First-principles data

Ti6Al2O, film with its surfaces parallel to the (0001) planes, thickness t ≈ 9 Å (ordered-cell indices), Zr substitution at the outermost Ti sites; DFT (PBEsol); calculated energy band gap: 0.00 eV
HfZrCS in R3m, (11-20) surface, slab thickness = 10.1 Å; HISS; calculated energy band gap: 0.00 eV
Pd3Zn2Al2 in R-3m, (0001) surface, slab thickness = 6.8 Å; optB86b-vdW; calculated energy band gap: 0.00 eV
MgZnCdS2Se in Cc; SCAN0; calculated energy band gap: 3.97 eV
Ir (iridium), film with its surfaces parallel to the (0001) planes, with a thickness of about 13 Å; HSE06 hybrid DFT; calculated energy band gap: 0.00 eV
Nb2Mo2S3Se5 in Cm; r2SCAN+rVV10; calculated energy band gap: 0.00 eV
BaY2Ag3 in P4/mmm, (110) surface, 10.5 Å film; DFT (PBEsol); calculated energy band gap: 0.00 eV
Sr2TcO4, film with its surfaces parallel to the (001) planes, thickness of about 13 Å, with substitution of the outermost Sr by Pb; DFT (PBEsol); calculated energy band gap: 0.00 eV
ordered Al0.75In0.25N in Pm-3m; r2SCAN meta-GGA; calculated energy band gap: 2.72 eV
PtBi2 in Pnnm; r2SCAN meta-GGA; calculated energy band gap: 0.00 eV [experimental value: PtBi2 (β, Pa-3): band gap = 0 eV (a metal, no gap)]
Na2UO4 (sodium monouranate) in Pbam, (100) surface, slab thickness = 5.7 Å; HISS+SOC; calculated energy band gap: 4.72 eV
Mg2Cd2S3Se in Cm; DFT-LDA; calculated energy band gap: 1.47 eV
VTlF2 in R-3m, (11-20) surface, slab thickness = 4.9 Å; HSE06 hybrid DFT; calculated energy band gap: 0.00 eV
KNa2YCl6 in R3; HSE06 hybrid DFT; calculated energy band gap: 6.84 eV
Zr2CoGa3 in P63/mmc; vdW-DF-cx; calculated energy band gap: 0.00 eV
ordered Al1.5Ga0.5Te5 in P1; DFT-LDA; calculated energy band gap: 0.70 eV
ordered InP0.4As0.6 in I-4m2, (100) surface, slab thickness = 4.2 Å; HSE06 hybrid DFT; calculated energy band gap: 2.24 eV [experimental value: InP0.4As0.6 (alloy, F-43m): band gap = 0.79 eV (film, 77 K, photoluminescence)]
HgGeS in P3m1; HSE06 hybrid DFT; calculated energy band gap: 1.25 eV
YNi6Ge6 in P6/mmm; DFT-LDA; calculated energy band gap: 0.00 eV
Si2GeO6 in Ima2; HSE06 hybrid DFT; calculated energy band gap: 6.68 eV
NiBiO4 in I41md, (110) surface, slab thickness = 9.5 Å; HSE06 hybrid DFT; calculated energy band gap: 1.35 eV
Sr2Bi2O2S3 in C2/m, (010) surface, slab thickness = 4.0 Å; HSE06 hybrid DFT; calculated energy band gap: 3.66 eV
Mg2C in Fm-3m; HSE06 hybrid DFT; calculated energy band gap: 1.41 eV
LaLuO3 (lanthanum lutetium oxide) in P63/mmc, (11-20) surface, slab thickness = 5.7 Å; DFT (PBEsol); calculated energy band gap: 2.41 eV [experimental value: bulk LaLuO3 (perovskite, Pnma): optical gap = 5.6 eV]